Simulation summary

According to r2SCAN+U, MnO [Pa-3] has a calculated band gap of 1.25 eV. In the lab, MnO (Fm-3m) shows a band gap of 3.9 eV.
According to HSE, seifertite (SiO2) [Pbcn] has a calculated least direct gap of 7.86 eV. As measured, SiO2 (P42/mnm) has an optical gap of 8.75 eV (single crystal, 290 K, optical absorption threshold).
According to r²SCAN, TiY2N2 [Cm] has a formation energy of -1.56 eV/atom.
According to r²SCAN, TaYN [Cmcm] has a density of 9.67 g/cm³, an energy above competing phases of 182 meV/atom, a cohesive energy of 6.75 eV/atom and a states at Fermi level of 0.41 per eV per atom.
At the r²SCAN level, Re5W3C8 [P-6m2] shows a density of 16.19 g/cm³, a cohesive energy of 7.62 eV/atom and a states at Fermi level of 0.32 per eV per atom.
According to r²SCAN, Ga5Fe3O12 [P2_1] has a net magnetic moment of 0.00 μB/atom.
According to HSE06+D3, MnBiO3 [Cc] has a net magnetic moment of 0.80 μB/atom. As measured, MnBiO3 (perovskite) has a saturation moment per atom of 0.72 μB.
According to GGA-PBEsol, the (1 0 1) Rh5NiCa2B2 surface [P4/mbm] has a surface energy of 1.85 J/m2.
At the r²SCAN level, Zr3SrCS5 [P2_1/c] shows a calculated band gap of 0.00 eV.
According to a test of r2SCAN+U's magnetic order (no splitting calculated), CuO [I4_1/acd] (remark: not an altermagnet) has a mean altermagnetic splitting in HSE06 of 0.000 eV.
According to r²SCAN, the (1 0 4) AlNiCo3Si3 surface [P2_1] (no spin) has a surface energy of 2.15 J/m2.
At the r²SCAN level, Ti2VCN2 [I4/mmm] shows a volume of 9.4 Å³/atom.
According to r²SCAN, PtPdMg2 [P2_1] has a calculated band gap of 0.00 eV.
According to r²SCAN, Ba14Rb6P6SI14 [P-3] has a net magnetic moment of 0.00 μB/atom.
At the r2SCAN+U level, NiWSiO6 [P1] shows a largest atomic moment of 1.70 μB, a magnetisation of 0.00 T and a lead of parallel spins over the best other order of -6 meV per magnetic atom.
At the r²SCAN level, GaMnSi [Fdd2] (no spin) shows a volume of 12.1 Å³/atom.
At the r2SCAN+DMFT at 600 K with a fixed double counting level, Co5Ge [P21/m] (double counting: fixed, bands: r2scan, kelvin: 600) shows a magnetic ions' share of the states at the poorer edge of the gap by DMFT, taken as 0 if there is no gap or a wide band sets it of 0.00 %.
According to r²SCAN, SrMgZr2N4 [R-3m] has a calculated band gap of 0.94 eV.
According to r²SCAN, LiNbCrB6 [P63/mmc] has a shear modulus of 228 GPa and a Young's modulus of 508 GPa.
According to r²SCAN, φ-Al10Mn3 has a density of 3.76 g/cm³, an energy above competing phases of -10 meV/atom, a cohesive energy of 3.73 eV/atom and a states at Fermi level of 0.33 per eV per atom. When it is measured, the density is 3.708 g/cm³ (X-ray).
At the r2SCAN+rVV10 level, PtC [P1] shows a density of 14.08 g/cm³, an energy above competing phases of 71 meV/atom, a cohesive energy of 6.85 eV/atom and a states at Fermi level of 0.86 per eV per atom.
At the r2SCAN+rVV10 level, NiGaSbS4 [P3m1] shows a volume of 20.2 Å³/atom.
According to r2SCAN+rVV10, RuRhBiO6 [P2_1/c] (remark: the magnetic order is undecided) has a largest atomic moment of 1.29 μB, a magnetisation of 0.06 T, a size of the spin polarisation at Fermi level of 17 % and a lead of parallel spins over the best other order of -111 meV per magnetic atom.
At the r²SCAN level, the (0 1 3) VO5As surface [Pnma] shows a surface energy of 0.61 J/m2.
According to HSE, TiRb2Se2S [P-1] has a calculated least direct gap of 2.22 eV.
At the r2SCAN+rVV10 level, GaGeCO6 [P-1] shows a formation energy of -1.65 eV/atom.
According to r2SCAN+rVV10, Ta3Ir3Bi2 [Cm] has a formation energy of -0.44 eV/atom.
At the r²SCAN level, Y6B [R-3m] shows a volume of 30.6 Å³/atom.
At the r²SCAN level, the (11-22) SrO2 surface [P-6m2] shows an ionization energy of 3.22 eV.
According to r²SCAN, Cd2SrTe2O7 [C2] has a calculated band gap of 3.14 eV.
At the r2SCAN+rVV10 level, TlB3O5 [P212121] shows a net magnetic moment of 0.00 μB/atom.
According to r²SCAN, Ba5B29O4 [C2] has a volume of 11.0 Å³/atom.